{"compound": "HfZrO₄", "space_group": "P4̄m2, no. 115", "system": "P = 4 GPa", "method": "HSE06@PBE", "theoretical VBM–CBM gap [eV]": 6.27}
{"compound": "BaCu", "space_group": "Pm3̄m, no. 221", "method": "DFT-PBE", "average volume per atom [Å^3/atom]": 31.3}
{"compound": "ReO3-type FeF₃", "space_group": "Pm3̄m, no. 221", "method": "DFT-PBEsol", "maximum spin magnetic moment on a single atom [μB]": 3.901, "experimental value": "FeF3 (pyrochlore, Fd-3m): ordered moment = 3.32 μB (for Fe, neutron diffraction)"}
{"compound": "GaAlNSb", "space_group": "Pmc2₁, no. 26", "method": "PET-OMat-S (machine-learned potential)", "E_f [eV atom⁻¹]": -0.22}
{"compound": "Ga₆AlSb₇", "space_group": "Cm, no. 8", "method": "DFT-PBE", "E_f [eV atom⁻¹]": -0.16}
{"compound": "orthorhombic ZnGeN₂", "method": "DFT-PBE", "electron band mass [m₀]": 0.18}
{"compound": "α-V₂O₅", "space_group": "Pmmn, no. 59", "system": "P = 1 GPa", "method": "PBE+D3(BJ)", "remark": "doubtful", "cell parameter along the c axis [Å]": 4.263, "experimental value": "V2O5 (alpha, orthorhombic layered, Pmmn): a = 11.512, b = 4.371, c = 3.564 Å (Pmnm setting, X-ray diffraction, on the paper's own axes)"}
{"compound": "rutile TiO₂", "space_group": "P4₂/mnm, no. 136", "method": "PW91", "remark": "doubtful: it includes the strain energy of another functional's geometry", "energy relative to the C2/m phase [meV/atom]": 36.22}
{"compound": "SrZrPd₂Bi₂", "space_group": "R3m, no. 160", "method": "PET-OMat-S (machine-learned potential)", "elastic modulus C44 [GPa]": 25.47, "ν_VRH": 0.290, "speed of sound (longitudinal, polycrystalline) [km s⁻¹]": 3.330, "transverse elastic wave velocity in the polycrystal [km s⁻¹]": 1.811, "θD from the mean sound velocity [K]": 202.2}
{"compound": "InCl", "system": "atomically thin sheet", "method": "DFT (LDA)", "ionization energy [eV]": 5.30}
{"compound": "InAl₂P₃", "space_group": "Pmm2, no. 25", "system": "ε_[010] = +3%, uniaxial", "method": "DFT-r2SCAN", "maximum first-shell bond length around phosphorus [Å]": 2.561, "avg. transverse strain εT [%]": -0.799}
{"compound": "Al2PN", "space_group": "P-4m2", "system": "at 2 GPa", "method": "DFT-PBE", "cell length a [Å]": 3.484, "cell parameter along the c axis [Å]": 4.887, "density [g cm⁻³]": 2.770, "average nearest-neighbor distance [Å]": 2.063, "avg. NN distance at the Al site (4 neighbors) [Å]": 2.139}
{"compound": "SrTiO3", "space_group": "Amm2", "system": "-3% uniaxial strain along [001]", "method": "DFT-PBEsol", "average volume per atom [Å^3/atom]": 11.7, "experimental value": "unstrained SrTiO3 (Pm-3m): volume = 11.85 Å³/atom (diffraction)"}
{"compound": "MnFeNi6", "space_group": "P4/mmm", "system": "-0.5% biaxial strain in the (001) plane", "method": "DFT-PBE", "magnetization M [μB per atom]": 1.24}
{"compound": "SiSn", "space_group": "R-3m", "method": "DFT (LDA)", "frequency of the lowest Γ-point optical mode (negative values denote imaginary frequencies) [1/cm]": 50.93}
{"compound": "V₂S₃Se", "space_group": "P3m1, no. 156", "system": "in the Hf₂S₃Se lattice", "method": "vdW-DF-C09", "magnetization M [μB per atom]": 0.35}
{"compound": "RhNiCuAl₃", "space_group": "Amm2, no. 38", "method": "PET-OMat-S (machine-learned potential)", "E_f [eV atom⁻¹]": -0.65}
{"compound": "MgZnGaAl₃O₈", "space_group": "R3m, no. 160", "system": "(0001) biaxial strain, ε = +0.8%", "method": "DFT-PBEsol", "cell length a [Å]": 5.799, "cell parameter along the c axis [Å]": 14.19, "density [g cm⁻³]": 4.439, "average nearest-neighbor distance [Å]": 1.937, "shortest O–X distance (X in the first shell) [Å]": 1.921, "maximum first-shell bond length around oxygen [Å]": 1.994}
{"compound": "Y2HfTiO7", "space_group": "Cm", "system": "-0.5% biaxial strain in the (100) plane", "method": "DFT-PBEsol", "theoretical VBM–CBM gap [eV]": 4.23}
{"compound": "SnGeS₂", "space_group": "P4/mmm, no. 123", "method": "DFT-PBEsol", "E_f [eV atom⁻¹]": -0.34}
{"compound": "BaCuO₂", "space_group": "Pmma, no. 51", "method": "LDA+U", "DOS within ~0.2 eV of EF [states/eV per atom]": 0.183, "spin polarisation of the electronic states near the Fermi level [%]": -42.06, "maximum spin magnetic moment on a single atom [μB]": 0.545}
{"compound": "SiGe7", "space_group": "P-43m", "system": "-1.5% biaxial strain in the (001) plane", "method": "Tersoff (force field)", "average volume per atom [Å^3/atom]": 21.8}
{"compound": "CoAu₃", "space_group": "Pm3̄m, no. 221", "method": "DFT-PBEsol", "remark": "not the ground state", "DOS within ~0.2 eV of EF [states/eV per atom]": 1.584, "⟨vF⟩ [10⁵ m/s]": 1.914, "spin polarisation of the electronic states near the Fermi level [%]": -80.70, "maximum spin magnetic moment on a single atom [μB]": 1.746}
{"compound": "CdMnGeO4", "space_group": "Imma", "method": "DFT-PBEsol", "maximum first-shell bond length around oxygen [Å]": 2.292}